rock-salt NaBr (space group No. 225), using the r2SCAN-rVV10 relaxed structure; evGW0; calculated minimum direct band gap 7.63 eV; vs experimental value: band gap = 7.5 eV (NaCl structure)
Ba(N3)2 (space group P21/m); RPBE; unit cell dimension a 5.620 Å; lattice constant b 4.508 Å; c-axis length 10.143 Å; unit-cell angle β 98.63 °; vs experimental value: a = 5.448, b = 4.399, c = 9.613 Å (single crystal, single-crystal X-ray diffraction, on the paper's own axes)
3R-CuInO$_2$; PBE+D3 (remark: the highest of several in any direction); ω$_{LO}$(Γ) 686 cm⁻¹
Mn2SiO4 (space group Pnma); SCAN; modulus of elasticity in shear (isotropic) 50.3 GPa; aggregate Young's modulus 134 GPa; aggregate Poisson's ratio 0.331; C11 162 GPa; C12 97.5 GPa; C13 88.5 GPa; vs experimental value: shear modulus = 54 GPa (olivine, single crystal, 298 K, isotropic average), Poisson's ratio = 0.314 (olivine, single crystal, 298 K, Hill average of single-crystal constants, resonance)